Sc$_{2}$SeTe$_{2}$, neutral vacancy on the selenium sublattice ($\mathrm{V_{Se}}$) in a sheet, 35-atom supercell by PBE (remark: doubtful) → electron work function 4.6 eV
Ag$_{3}$Cd (P6$_{3}$/mmc), (0001)-oriented surface, 4.8 Å slab by RPBE → electron work function 4.2 eV
WMoSi4, (100) film, about 8 Å thick ({001} on the underlying tetragonal axes), with As for the outermost Si by PBE → electron work function 4.7 eV
AlB2-type zirconium diboride, (11-20)-oriented surface, 4.7 Å slab by LDA → electron work function 4.3 eV; vs experiment: ZrB2 (P6/mmm): work function 3.7 eV (probably effective work function, type uncertain, thermionic emission)
TaMoSe$_{4}$, bismuth-on-tantalum substitution ($\mathrm{Bi_{Ta}}$) in a sheet, dopant: Bi, 25% by PBE → electron work function 5.3 eV
CsCl-type LiAg (Pm-3m), (110)-oriented surface, 13.2 Å slab by PBE+D3 → electron work function 3.5 eV
GaHg (P2$_{1}$3), (001)-oriented surface, 5.7 Å slab by LDA → electron work function 4.6 eV
titanium dihydride, (111) slab, thickness ≈ 10 Å by PBE → electron work function 4.2 eV
IrRh5, (100) film, about 13 Å thick ({111} on the underlying cubic axes), with Pt for the outermost Rh by r²SCAN → electron work function 5.5 eV
Th2Cu (I4/mcm), (101) surface, 11.1 Å film by PBEsol → electron work function 3.3 eV
TiSn$_{2}$Se$_{6}$ (C2/m), 2D slab, 2-layer by LDA → electron work function 5.9 eV
Ta$_{2}$VC$_{3}$ (P-3m1), (10-10)-oriented surface, 10.8 Å slab by vdW-DF-C09 → electron work function 4.0 eV
V$_{2}$HfTa$_{2}$C$_{5}$ (Immm), (010)-oriented surface, 6.6 Å slab by PBE → electron work function 3.3 eV
PbBi (P4/mmm), (110)-oriented surface, 10.0 Å slab by r²SCAN+SOC → electron work function 3.8 eV
Hf$_{3}$C$_{2}$N (Immm), (010)-oriented surface, 4.6 Å slab by AM05 → electron work function 2.6 eV
2H-tantalum(IV) sulfide, 2D slab, 4-layer by PBE+D3(BJ) → electron work function 5.9 eV; vs experiment: TaS2 (P63/mmc): work function 5.6 eV
MgPb (Pmma), (100)-oriented surface, 10.7 Å slab by PBEsol → electron work function 3.8 eV
MoReS$_{4}$ (C2/m), 2D slab, 1-layer by PBE+D3(BJ) → electron work function 4.5 eV
FeB-type titanium monosilicide, (001)-oriented surface, 10.0 Å slab by PBEsol → electron work function 4.1 eV
WP2 (Cmc21), (010) surface, 5.5 Å film by LDA → electron work function 5.2 eV
BaNi$_{2}$PAs (I4mm), (100)-oriented surface, 7.9 Å slab by LDA → electron work function 3.9 eV
Ni3S2, (10-11) film, about 8 Å thick by r²SCAN → electron work function 4.7 eV
Ni (Fm-3m), (111) surface, 6.1 Å film by PBE → electron work function 5.0 eV; vs experiment: work function 5.22 eV (fcc, single crystal, (111) face, thermionic emission)
TiNbAlC (P-3m1), (10-10)-oriented surface, 8.0 Å slab by PBEsol → electron work function 4.0 eV